formula & space group & functional & calculated band-gap energy [eV] & observed \\
\hline
body-centered cubic TeF6 & - & hybrid DFT (HSE06) & 7.39 & - \\
tetragonal LaPtAl3 & I4mm & DFT (PBE) & 0.00 & - \\
monoclinic Na2Ni(SO4)F2 & C2/m & DFT (r2SCAN) & 3.36 & - \\
orthorhombic NaHSe & Ama2 & hybrid DFT (HSE06) & 3.69 & - \\
eta-Fe5Si3 & - & DFT (PBE) & 0.00 & band gap = 0 eV (metallic, no gap) \\
alpha-CrO(OH) & R3m & DFT (r2SCAN) & 2.86 & CrO(OH) (phase not stated): optical gap = 3.0 eV (n-type inner layer of passive film on Cr, pH 8.5 buffer, photocurrent spectroscopy) \\
In4Ga2Bi3 & R-3m & DFT (r2SCAN) & 0.00 & - \\
RbCoGe2O6 & C2/c & r2SCAN+rVV10 & 1.15 & - \\
monoclinic RbAuCl3 & C2/m & hybrid DFT (HSE06) & 0.89 & - \\
orthorhombic SrLuCuSe3 & Cmcm & hybrid DFT (HSE06) & 1.91 & - \\
monoclinic SbO(PO4) & C2/c & hybrid DFT (HSE06) & 4.84 & - \\
orthorhombic CuSe2Cl & I212121 & hybrid DFT (HSE06) & 1.34 & CuSe2Cl (P21/c): optical gap = 1.6 eV (single crystal, 298 K, spectral reflectance) \\
orthorhombic LuYBr6 & Amm2 & r2SCAN+rVV10 & 3.09 & - \\
Sr2CaBr6 & Pnnm & hybrid DFT (HSE06) & 5.82 & - \\
rhombohedral BiOI & R-3m & DD-r2SCANH with spin-orbit coupling & 1.95 & BiOI (matlockite, P4/nmm): band gap = 1.74 eV (indirect) \\
cubic Ru2SiTe4 & Fd-3m & hybrid DFT (HSE06) & 0.00 & - \\
tetragonal Na2MgC4 & P42/nnm & DD-r2SCANH & 7.08 & - \\
TlC4Br & Immm & hybrid DFT (HSE06) & 0.00 & - \\
triclinic Hg2ReO4(OH) & P-1 & hybrid DFT (HSE06) & 3.46 & - \\
cubic K2NaSb & F-43m & HSEsol & 1.40 & - \\
CeB4 & P4/mbm & DFT (r2SCAN) & 0.00 & - \\
hexagonal ZrNi2Be2Si & P-62m & DFT (r2SCAN) & 0.00 & - \\
tetragonal ordered Cs0.2Li0.8I0.6Cl0.4 & P-4m2 & hybrid DFT (HSE06) & 5.38 & - \\
orthorhombic Mn3Fe2Se6 & Pmm2 & hybrid DFT (HSE06) & 1.90 & - \\
triclinic LiMoF4 & P-1 & DFT (r2SCAN) & 2.48 & - \\
orthorhombic Ag2CrO4 & Pnma & hybrid DFT (HSE06) & 2.47 & optical gap = 1.8 eV (at room temperature, by optical absorption, on a single crystal) \\
orthorhombic Fr3AuSn4 & Pmmn & hybrid DFT (HSE06) & 1.12 & - \\
hexagonal AlNbN2 & P63/mmc & TASK & 1.25 & - \\
hexagonal SrRu3B2 & P6/mmm & DFT (r2SCAN) & 0.00 & - \\
CoRuO4 & I41md & r2SCAN+U & 0.00 & - \\
orthorhombic ordered KMg0.5Cd0.5As & Ibam & HSEsol & 1.32 & - \\
trigonal IrTeBr & P-3m1 & hybrid DFT (HSE06) & 1.55 & - \\